Calculated properties

crystal, space group, system, functional, remark, result, expt.
O5Pr2S2Zr2, I4/mmm, external pressure of 10 GPa, r2SCAN meta-GGA, -, average volume per atom 16.4 A^3/atom, -
IrLiO6Sn2, R3, -, HSE06 hybrid DFT, -, computed minimum direct energy gap 1.878 eV; G_VRH 77.97 GPa; Young's modulus E in the Hill approximation 200.2 GPa; elastic stiffness coefficient c11 268.7 GPa; elastic stiffness coefficient c12 110.8 GPa; elastic stiffness coefficient c13 107.6 GPa, -
S2Te5Zn7, R3m, -, HSE06 hybrid DFT, -, computed electronic band gap 1.30 eV, -
GeTa7, Pm-3, -, GGA-PBEsol, -, density of electronic states g(E) within roughly 0.2 eV on either side of the Fermi level 0.768 states/eV per atom; G_VRH 88.55 GPa; Young's modulus E in the Hill approximation 232.0 GPa; elastic stiffness coefficient c11 332.9 GPa; elastic stiffness coefficient c12 138.4 GPa; elastic stiffness coefficient c44 83.19 GPa, -
AlIn4P4Sb, Imm2, "biaxial ε∥ = -3%, (001) plane", GGA-PBEsol, -, average volume per atom 25.2 A^3/atom, -
B2BaGeO6, R-3, -, GGA-PBEsol, -, average volume per atom 11.7 A^3/atom, -
Ac2Cl2SeTe, P-3m1, -, M06-SX, -, computed electronic band gap 1.67 eV, -
C7H8Te, P21, on the lattice of C7H8Se, rVV10, doubtful, effective mass of electrons 2.21 m0, -
Hf2NTi, Cmmm, -, optB88-vdW, -, density of electronic states g(E) within roughly 0.2 eV on either side of the Fermi level 0.662 states/eV per atom; average Fermi velocity 3.048 10⁵ m/s, -
Hg3STe3Zn, R3m, -, GGA-PBEsol, -, minimum optical phonon frequency ω_min at the Γ point (imaginary modes negative) 17.27 cm^-1; reflectance at 589 nm 36.57 %; optical constant n at 589 nm 3.368; k at 589 nm 1.469; optical constant n at 193 nm 1.428; k at 193 nm 2.127, -
S4SiZr, I4_1/a, -, SevenNet-l3i5 (machine-learned potential), -, minimum optical phonon frequency ω_min at the Γ point (imaginary modes negative) 82.32 cm^-1, -
LuVN2, P63/mmc, -, r2SCAN meta-GGA, -, G_VRH 169.6 GPa; Young's modulus E in the Hill approximation 414.3 GPa; elastic stiffness coefficient c11 455.7 GPa; elastic stiffness coefficient c12 140.3 GPa; elastic stiffness coefficient c13 113.8 GPa; elastic stiffness coefficient c33 591.6 GPa, -
A15 AuNb3, -, "biaxial ε∥ = +1.5%, (111) plane", MACE-MPA-0 (machine-learned potential), -, average volume per atom 18.1 A^3/atom, unstrained AuNb3 (Pm-3n): volume = 17.73 Å³/atom (diffraction)
O6PbSiTi2, Fm-3m, external pressure of 8 GPa, LAK, doubtful, effective mass of electrons 0.32 m0, -
Cu2LuMg, Fm-3m, -, r2SCAN meta-GGA, -, minimum optical phonon frequency ω_min at the Γ point (imaginary modes negative) 92.72 cm^-1, -
Cs2FeSe2, Ibam, -, r2SCAN meta-GGA, -, G_VRH 6.76 GPa; Young's modulus E in the Hill approximation 18.20 GPa; maximum atom-resolved spin moment 3.448 μ_B; νH 0.345; longitudinal wave velocity of the polycrystalline aggregate 2.530 km/s; transverse sound velocity vt of the polycrystalline aggregate 1.230 km/s, -
IrSBr, Pmmn, -, DFT-LDA, -, computed electronic band gap 0.00 eV, -
AlAsHf2Ni2, I-42d, "ε_[001] = +1%, uniaxial", GGA-PBEsol, -, average volume per atom 16.5 A^3/atom, -
ZrCr2MnO8, Cm, -, HSE03, -, computed electronic band gap 1.06 eV, -
AlAs10GaIn8, Cm, "ε_[010] = -2%, uniaxial", GGA-PBEsol, -, E_strain 2.405 meV per atom; tension-positive uniaxial stress -1.468 GPa, -
CdHfSe4Zn, I-4, -, r2SCAN meta-GGA, -, average volume per atom 28.1 A^3/atom, -
C4Ta3Ti3, P3m1, -, MACE-MPA-0 (machine-learned potential), without LO-TO splitting, maximum zone-center phonon frequency (no LO-TO splitting) 634 cm^-1, -
imiterite (Ag2HgS2), P2_1/c, -, HSE06 hybrid DFT, -, computed minimum direct energy gap 1.467 eV, -
Sb8Sc3Y5, R-3m, -, MACE-MPA-0 (machine-learned potential), -, minimum optical phonon frequency ω_min at the Γ point (imaginary modes negative) 59.45 cm^-1, -
Al8Sn, I4/mmm, -, r2SCAN meta-GGA, -, ρ 3.592 g/cm³; average distance from each atom to its closest neighbor 2.792 Å; unit-cell edge length a 8.830 Å; lattice constant c 3.967 Å; mean Sn-site bond distance (CN = 12) 2.967 Å, -
Al7CoNb2Ti2, Imm2, -, MS0, doubtful: it includes the strain energy of another functional's geometry, formation energy per atom -0.41 eV atom⁻¹, -
PoSZr, Pnma, -, LDA (VWN), -, computed electronic band gap 0.00 eV, -
AuScSn, P-62m, -, GGA-PBEsol, -, formation energy per atom -0.68 eV atom⁻¹, -
MgZn2O3, P3m1, -1.2% uniaxial strain along [11-20], r2SCAN meta-GGA, -, average volume per atom 11.8 A^3/atom, -
SrP, Fm-3m, -, GGA-PBEsol, -, density of electronic states g(E) within roughly 0.2 eV on either side of the Fermi level 1.496 states/eV per atom; average Fermi velocity 3.328 10⁵ m/s; energy per atom referenced to the C2/m structure 230.9 meV per atom, -
CuO6Sr3Ti, C2/c, -, GGA-PBEsol, -, magnetic moment 0.09 μB/atom, -
Co3Fe2Ni4, C2/m, -, GGA-PBEsol, -, magnetic moment 1.41 μB/atom, -